Si6V2W (space group C222, orthorhombic) by hybrid DFT (HSE06) => K0 214 GPa
AgNCO (space group Cm) by r2SCAN+rVV10 => cell volume per atom 14 Å^3/atom
CrCsS2 (space group Immm, orthorhombic), spins alternating (100) planes by DFT (PBEsol) => magnetic moment per atom 0.0 μB per atom
Ag4CuNiSn2 (space group Pm), -1% uniaxial strain along [100] by BLYP (remark: doubtful: it relaxed to a cell whose proportions differ from the given one's by over 8%) => density of states N(E) averaged over approximately EF ± 0.2 eV 0.394 states/eV per atom, strain energy per atom 0.147 meV atom⁻¹, σ (uniaxial, tension positive) -0.247 GPa
CoNb4Zr (space group P4/mmm, tetragonal) by SevenNet-l3i5 (machine-learned potential) => single-crystal elastic constant C44 17.56 GPa, VRH Poisson's ratio 0.420, polycrystalline longitudinal sound velocity 4.606 km s⁻¹, isotropic aggregate VS 1.708 km s⁻¹, elastic Debye temperature θD 221.6 K
chalcopyrite cadmium silicon diarsenide, +1% uniaxial strain along [001] by DFT (r2SCAN) => cell volume per atom 24 Å^3/atom
CrMo2NPd (space group P4/mmm, tetragonal) by DFT (PBEsol) (remark: without LO-TO splitting) => highest phonon wavenumber at q = 0 (without LO–TO splitting) 680 cm-1
FeO4Rh (space group Imm2, orthorhombic) by MACE-MPA-0 (machine-learned potential) (remark: without LO-TO splitting) => highest phonon wavenumber at q = 0 (without LO–TO splitting) 596 cm-1
tantalum(V) oxide (space group C2/m, monoclinic) by evGW@r2SCAN => theoretical Eg^dir 6.202 eV [experiment: Ta2O5 (Amm2): band gap 4.0 eV (powder, diffuse reflectance)]
cadmium aluminum oxide (space group Imma, orthorhombic), +3% biaxial strain in the (001) plane by DFT (r2SCAN) => directional harmonic mean hole mass ⟨1/mh*⟩⁻¹ 1.099 mₑ, strain energy per atom 15.06 meV atom⁻¹, mean in-plane stress (negative in compression) 7.245 GPa
F6GeMn (space group P-1, triclinic) by hybrid DFT (HSE06) => formation enthalpy -2.7 eV per atom
Zr2NiAu (space group Pmc21) by DFT (PBEsol) => formation enthalpy -0.5 eV per atom
Ba3GeO (space group Pm-3m), on the lattice of Ba3SnO by MACE-MPA-0 (machine-learned potential) => polycrystalline longitudinal sound velocity 3.254 km s⁻¹, isotropic aggregate VS 1.893 km s⁻¹, elastic Debye temperature θD 194.6 K
ZrTaSnS6 (space group Cm), +0.5% biaxial strain in the (001) plane by r2SCAN+D3(BJ) => cell volume per atom 22 Å^3/atom
NaMgAsO4 (space group I-4) by DFT (PBEsol) => total (electronic + ionic) dielectric constant 5
Fe2Mn3Pd (space group P3m1, trigonal) by DFT (r2SCAN) (remark: not the ground state) => D_calc 7.458 g/cm^3, mean distance to the closest neighbouring atom 2.665 Å, lattice parameter along the a axis 2.738 Å, c-axis length 13.13 Å, average distance from the Pd site to its 12 nearest neighbors 2.709 Å
PSb2Sc4Se (space group P4/mmm, tetragonal), on the lattice of Sc4As2PSe by hybrid DFT (HSE06) => K0 129 GPa
AlAs4Ga5Sb2 (space group P3m1, trigonal), -1.2% biaxial strain in the (0001) plane by N12 => theoretical band-gap energy 0.0 eV
Ga5NiU (space group P4/mmm, tetragonal) by DFT (LDA) (remark: not the ground state) => formation enthalpy -0.3 eV per atom
MoP2 (space group Cmc21), at 12 GPa by DFT (PBEsol) => cell volume per atom 14 Å^3/atom
AuSnSb (space group P213), +2% biaxial strain in the (001) plane by DFT (PBEsol) => density of states N(E) averaged over approximately EF ± 0.4 eV 0.433 states/eV per atom, strain energy per atom 8.559 meV atom⁻¹, mean in-plane stress (negative in compression) 2.573 GPa
AsB4P2Sb (space group Pm, monoclinic) by GLLB-SC => me* 0.31 mₑ
AlHf2Ni4Zn (space group P-3m1, trigonal) by SevenNet-0 (machine-learned potential) => cell volume per atom 14 Å^3/atom
Li2MgSe4Si (space group I-42m, tetragonal) by DFT (r2SCAN) => formation enthalpy -1.1 eV per atom
HgZn6S7 (space group R3m) by DFT (r2SCAN) => me* 0.21 mₑ
BaCu2GaS4 (space group I-42m, tetragonal) by SevenNet-0 (machine-learned potential) => G_Hill 15.42 GPa, isotropic Young's modulus in the Voigt–Reuss–Hill (VRH) scheme 42.07 GPa, single-crystal elastic constant C11 77.63 GPa, single-crystal elastic constant C12 63.39 GPa, single-crystal elastic constant C13 38.40 GPa, single-crystal elastic constant C33 53.96 GPa
silicon(IV) sulfide (space group P6322, hexagonal) by DFT (PBEsol) => me* 0.40 mₑ
NbTaW2 (space group Pmmm, orthorhombic), +1.5% biaxial strain in the (001) plane by vdW-DF-cx => density of states N(E) averaged over approximately EF ± 0.2 eV 0.687 states/eV per atom, avg. Fermi velocity vF 6.761 10⁵ m/s, strain energy per atom 6.807 meV atom⁻¹, mean in-plane stress (negative in compression) 4.411 GPa
BeCdHgS3 (space group Imm2, orthorhombic) by DFT (r2SCAN) => D_calc 5.393 g/cm^3, mean distance to the closest neighbouring atom 2.358 Å, lattice parameter along the a axis 3.832 Å, unit cell dimension b 3.846 Å, c-axis length 17.48 Å, average distance from the Cd site to its 4 nearest neighbors 2.521 Å
SrTiO3 (space group P4mm) by rigid-ion Morse (force field) (remark: doubtful) => cell volume per atom 12 Å^3/atom [experiment: SrTiO3 (Pm-3m): volume 11.85 Å³/atom (diffraction)]
Fe3Ni (space group P4/mmm) by DFT (r2SCAN) (remark: doubtful: two programs disagree under PBEsol) => density of states N(E) averaged over approximately EF ± 0.2 eV 0.653 states/eV per atom
HfMo2O10Ti (space group P-1, triclinic), +2.4% uniaxial strain along [001], other dimensions held by RS-DDH => theoretical band-gap energy 4.3 eV